The (010) surface of Rb2ZrCl4Br2 in C2/m (10.9 Å film) was studied in HSEsol, where its computed band gap equals 4.49 eV. As measured, bulk Rb2ZrCl4Br2 (alloy, Fm-3m) has an optical gap of 3.78 eV (optical band gap).
Within WC, neutral S_i in Sc3SiS2 in Immm (calculated in a cell of 30 atoms) is found to have a density of states within about 0.4 eV of the Fermi level of 0.362 states/eV per atom.
Within MACE-MPA-0 (machine-learned potential), neutral O_i in NbKO3 in Amm2 (30-atom host supercell, chemical potentials taken from the elemental phases) is found to have a formation energy of 1.33 eV.
A (001) slab of Cu5Ni6Ta in P2/m (6.1 Å thick) was studied in PBEsol, where its surface energy equals 1.92 J/m2.
Within HSE06, a vanadium dopant on a molybdenum site in MoCaO4 in I41/amd (substitution level 1/6) is found to have a lattice constant a of 7.372 Å, a lattice constant c of 6.586 Å, a mean distance from the doped site to its 4 nearest neighbours of 1.696 Å and a change in volume per atom of -0.647 %.
Bi_Sn in SnAu2Cs2S4 in C2/c (substitution level 1/4) was studied in r2SCAN, where its net spin moment of the cell equals 1 μB and its largest spin moment on one atom equals 0.157 μB.
Within SCAN0, Zr2Sr3BaS4Te4 in Amm2 (remark: doubtful: it includes the strain energy of another functional's geometry) is found to have an energy of mixing from Ba2ZrS2Te2 and Sr2ZrS2Te2 in the I4/mmm structure of 2.893 meV/atom.
Within LDA, a (001) slab of MgCa4 in P-421c (11.5 Å thick) is found to have a density of states within about 0.2 eV of the Fermi level of 1.349 states/eV per atom.
AuCu6Sn5 in P-6m2 was studied in r2SCAN+SOC, where its density of states within about 0.4 eV of the Fermi level equals 0.355 states/eV per atom.
Within MACE-MPA-0+D3(BJ) (machine-learned potential), Te substituting for S (site 1 of 3) in orpiment (As2S3) in P21/c (1 in 24) is found to have a substitution energy of 0.58 eV.
Within DSH, greenockite (CdS) is found to have a computed widest gap near the Fermi level of 2.783 eV and a computed gap between filled and empty levels of 2.783 eV. Experiment gives it a band gap of 2.42 eV (hexagonal).
Neutral S_i in ordered Hf0.5Zr0.5S2 in C2/c (calculated in a cell of 36 atoms) was studied in DSH, where its computed widest gap near the Fermi level equals 2.043 eV and its computed gap between filled and empty levels equals 2.043 eV.
Within PBEsol, Zn_Ga (site 2 of 2) in Al3Ga4As7 in P1 (substitution level 1/8) is found to have a lattice constant a of 5.667 Å, a lattice constant b of 6.950 Å, a lattice constant c of 9.002 Å, a mean distance from the doped site to its 4 nearest neighbours of 2.432 Å and a change in volume per atom of -0.388 %.
Within PBEsol, Mo_Pt in CuAu-type PtNi (substitution level 1/16) (remark: doubtful: two programs disagree under PBEsol) is found to have a net spin moment of the cell of 7.649 μB.
Neutral V_Zr (next to 3 C and 2 O) in Zr8C4O3 in C2/m (calculated in a cell of 30 atoms) was studied in r2SCAN, where its density of states within about 0.4 eV of the Fermi level equals 0.291 states/eV per atom.
Neutral V_Ga in GaIn2P3 in Pmn21 (24-atom host supercell, chemical potentials taken from the elemental phases) was studied in TPSS (remark: doubtful: it includes the strain energy of another functional's geometry), where its formation energy equals 3.36 eV.
Within HSE06, HgFr4AsP in P21/m is found to have a mean distance from P to its nearest neighbour of 2.398 Å and a mean distance from As to its nearest neighbour of 2.503 Å.
A (010) slab of CdK2CsF5 in Immm (9.6 Å thick) was studied in HSEsol, where its computed smallest direct gap equals 5.170 eV.
Within HISS+SOC, a (11-20) slab of ZnRbP in P-6m2 (12.2 Å thick) is found to have an electron affinity of 1.79 eV.
Within PBEsol, Hf_Al in rhombohedral AlLaO3 in R-3c (substitution level 1/8) is found to have a computed widest gap near the Fermi level of 4.058 eV and a computed gap between filled and empty levels of 0.000 eV. In experiments on undoped AlLaO3 (perovskite, R-3c), the band gap is 5.6 eV.
Within r2SCAN, BiInO3 in Pnma is found to have a computed band gap of 2.99 eV.
Within optB86b-vdW, a (100) slab of SnTe5 in P2/m (16.4 Å thick) is found to have a work function of 5.22 eV.
Within PBEsol, Cu21IrAg2 in P2/m is found to have a density of 10.11 g/cm³, a mean distance to the nearest neighbour of 2.508 Å, a lattice constant a of 4.379 Å, a lattice constant b of 10.38 Å, a lattice constant c of 6.305 Å and a β of the conventional cell of 93.01 °.
Within optB88-vdW, a (001) slab of SnPd8Pt2 in C2/m (17.8 Å thick) (remark: doubtful: it includes the strain energy of another functional's geometry) is found to have a surface energy of 2.13 J/m2.
Within MS0, neutral Zr_Pt in PdPtZr6 in Pm-3 (calculated in a cell of 32 atoms) is found to have a density of states within about 0.4 eV of the Fermi level of 1.146 states/eV per atom.
K2MnGeF6 in R-3 was studied in CAM-B3LYP, where its computed widest gap near the Fermi level equals 7.185 eV, its computed gap between filled and empty levels equals 7.185 eV and its largest spin moment on one atom equals 4.431 μB.
The (110) surface of GaAlNP in Pmc21 (9.1 Å film) was studied in HISS, where its electron affinity equals 3.36 eV.
Mn substituting for Sn in ZnSnSb2 in I-42d (25% Mn) was studied in SCAN (remark: doubtful: the moment doesn't fit the electron count, so bands are partly filled on this k-mesh), where its net spin moment of the cell equals 3.625 μB and its largest spin moment on one atom equals 4.078 μB.
Within r2SCAN, Ni_Pd in Cu4Pd in C2/m (substitution level 1/6) is found to have a lattice constant a of 8.109 Å, a lattice constant b of 3.657 Å, a lattice constant c of 5.728 Å, a mean distance from the doped site to its 12 nearest neighbours of 2.530 Å and a change in volume per atom of -1.333 %.
Within PBEsol, a (101) slab of IrTa (approx. thickness: 11 Å, orientation: {210} (parent cubic basis), substitution: Pd for outermost Ir) is found to have a work function of 4.65 eV.
K_Ce in ceria (CeO2) in Fm-3m (substitution level 1/8) was studied in r2SCAN, where its substitution energy equals 13.18 eV.
Pt substituting for Ni (next to 4 Ir and 8 Ni) in IrNi6Cu in P4/mmm (1 in 24) was studied in PBEsol, where its density of states within about 0.4 eV of the Fermi level equals 1.472 states/eV per atom, its spin polarisation near the Fermi level equals -23.81 % and its largest spin moment on one atom equals 0.535 μB.